Calculated properties

With DFT (LDA), we obtain for a neutral missing chlorine atom (VCl) in IrNiKCl6 in P312, trigonal (27-atom cell) a calculated widest gap in the density of states around EF of 0.686 eV and a calculated gap between the highest occupied and lowest unoccupied levels of 0.300 eV.
Calculations on a nanosheet of ordered MoS1.5Se0.5 in Pmc21, orthorhombic (3 layers) with r2SCAN+D3(BJ) yield a calculated band gap Eg of 0.67 eV. Measurements on MoS1.5Se0.5 (alloy, P63/mmc) find an optical gap of 1.79 eV (1 layer, photoluminescence).
With DFT-HSE06, we obtain for the (110) facet of RuHf2 in P4/mmm, tetragonal (4.5 Å film) a work function Φ of 3.84 eV.
Calculations on a cobalt-for-platinum substitution (CoPt) in PtBa3As4 in C2/m, monoclinic (1 in 5) with DFT-PBEsol (remark: doubtful: the moment doesn't fit the electron count, so bands are partly filled on this k-mesh) yield a net spin magnetic moment per cell of 0.846 Bohr magnetons and a largest atomic spin magnetic moment of 0.900 Bohr magnetons.
Calculations on a thin film exposing the (110) face of ZnPdMg3 (about 9 Å thick (on the ordered crystal's own axes), with Cd for the outermost Mg) with DFT-HSE06 yield a work function Φ of 3.80 eV.
Calculations on Pb4Cd2S3Se3 in C2/m with r2SCAN+rVV10+SOC yield an electron effective mass m* of 0.20 m_0.
With DFT-PBEsol, we obtain for the (001) surface of Ni3Al in Pmmn (8.6 Å film) a surface energy γ of 2.18 J m-2.
Calculations on a neutral missing tellurium atom (VTe) in ordered SnS1.5Te0.5 in P3m1, trigonal (24-atom cell) with r2SCAN-L yield a N(E) within ~0.4 eV of EF of 0.285 states/eV per atom.